{"compound": "Rb4PtNiH4", "space_group": "#123", "method": "MACE-MPA-0 (machine-learned potential)", "volume per atom [Å3/atom]": 23.9}
{"compound": "hafnium silicate", "space_group": "#65", "system": "under biaxial strain of -3% in the (001) plane, other dimensions fixed", "method": "GW (G₀W₀@PBE)", "computed Eg [eV]": 4.05, "expt.": "unstrained HfSiO4 (amorphous): band gap 6.0 eV"}
{"compound": "CuGaSSe", "space_group": "#9", "system": "under biaxial strain of +1.5% in the (001) plane, other dimensions fixed", "method": "PET-OMat-S (machine-learned potential)", "remark": "without LO-TO splitting", "highest Γ-point phonon frequency [1/cm]": 304}
{"compound": "SrPbZrSnO6", "space_group": "I-4", "method": "PBEsol", "remark": "doubtful", "hole effective mass (harmonic mean over directions) [m0]": 1.633}
{"compound": "ordered In0.5Ga0.5N", "space_group": "#156", "system": "under +3.6% shear between [0001] and [1-100]", "method": "r2SCAN", "min. optical phonon freq. at Γ (imag. as negative) [1/cm]": 105.3}
{"compound": "Fe6CoPd", "space_group": "#38", "method": "PET-OMat-S (machine-learned potential)", "remark": "without LO-TO splitting", "highest Γ-point phonon frequency [1/cm]": 295}
{"compound": "NaBaCeAsO6", "space_group": "#216", "system": "-1.5% biaxial strain parallel to (001)", "method": "PBEsol", "remark": "without LO-TO splitting", "highest Γ-point phonon frequency [1/cm]": 785}
{"compound": "BaSrTiHfO6", "space_group": "#82", "system": "-2% biaxial strain parallel to (110)", "method": "PBEsol", "volume per atom [Å3/atom]": 12.7}
{"compound": "half-Heusler NbCoSb", "system": "+0.8% biaxial strain parallel to (001)", "method": "PBEsol", "remark": "doubtful: the average over energy may be far from the value at the Fermi level itself, and can even change the other way", "density of electronic states g(E) within roughly 0.2 eV on either side of the Fermi level [states/eV per atom]": 1.554}
{"compound": "nickeline (NiAs)", "space_group": "P63/mmc", "method": "PBE", "lattice parameter along the a axis [Å]": 3.650, "c [Å]": 5.042, "volumetric mass density [g/cm³]": 7.628, "mean NN distance [Å]": 2.456, "shortest center-to-vertex distance in the As coordination polyhedron [Å]": 2.456, "largest As–ligand distance in the first coordination shell [Å]": 2.456, "expt.": "a = 3.618, c = 5.034 Å (niccolite, 298 K, X-ray diffraction), density 7.5 g/cm³ (niccolite, specific gravity of natural mineral)"}
{"compound": "WTiSi2", "space_group": "#44", "system": "[001] axis strained uniaxially by +0.5%", "method": "PBEsol", "lattice parameter along the a axis [Å]": 3.083, "b [Å]": 7.829, "c [Å]": 4.793, "volumetric mass density [g/cm³]": 8.265, "mean NN distance [Å]": 2.563, "shortest center-to-vertex distance in the W coordination polyhedron [Å]": 2.560}
{"compound": "rutile germanium dioxide", "space_group": "#136", "method": "PET-OMat-S+D3(BJ) (machine-learned potential)", "volume per atom [Å3/atom]": 9.6, "expt.": "volume 9.22 Å³/atom (diffraction)"}
{"compound": "Al4TeSe2S", "space_group": "P3", "method": "PBE0@PBE", "computed Eg [eV]": 2.44}
{"compound": "InAlPSb", "space_group": "#156", "system": "-1% biaxial strain parallel to (11-20)", "method": "rev-vdW-DF2", "density of electronic states g(E) within roughly 0.2 eV on either side of the Fermi level [states/eV per atom]": 0.097, "strain energy per atom [meV/atom]": 1.477, "mean in-plane normal stress in the tension-positive convention [GPa]": -0.925}
{"compound": "HfWO5", "space_group": "Pmn21", "system": "at 2.5 GPa", "method": "PBE", "largest Hf–ligand distance in the first coordination shell [Å]": 2.114, "change in cell volume [%]": -1.512}
{"compound": "GaAlSb2", "space_group": "Cm", "system": "-2% biaxial strain in the (001) plane", "method": "AM05", "volume per atom [Å3/atom]": 22.5}
{"compound": "InVSe4", "space_group": "Pmn21", "system": "+0.8% biaxial strain in the (001) plane", "method": "PBE+D3(BJ)", "strain energy per atom [meV/atom]": 0.776, "mean in-plane normal stress in the tension-positive convention [GPa]": 0.795}
{"compound": "ordered WS0.75Se1.25", "space_group": "#8", "system": "[010] axis strained uniaxially by +3%", "method": "PBE+D3(BJ)", "strain energy per atom [meV/atom]": 9.980, "uniaxial normal stress (compression negative) [GPa]": 5.570}
{"compound": "barium titanium sulfide", "space_group": "#38", "method": "PBEsol", "lattice parameter along the a axis [Å]": 4.753, "b [Å]": 6.759, "c [Å]": 6.789, "volumetric mass density [g/cm³]": 4.284, "mean NN distance [Å]": 2.511, "minimum pair distance r_min around Ti sites [Å]": 2.280}
{"compound": "WCrRu2N4", "space_group": "#156", "method": "SevenNet-l3i5 (machine-learned potential)", "remark": "not the ground state", "formation energy per atom [eV/atom]": 0.04}
{"compound": "antiperovskite Cu3PdN", "system": "+3% biaxial strain parallel to (110)", "method": "SevenNet-l3i5 (machine-learned potential)", "volume per atom [Å3/atom]": 12.0}
{"compound": "Pt3GeO4", "space_group": "Cm", "system": "on the lattice of Sn3GeO4", "method": "rev-vdW-DF2", "computed Eg [eV]": 0.00}
{"compound": "antimony selenide", "system": "sheet", "method": "r2SCAN", "electron affinity [eV]": 4.41}
{"compound": "NaLiTa2O6", "space_group": "Amm2", "method": "PBE", "remark": "doubtful", "hole effective mass (harmonic mean over directions) [m0]": 1.721}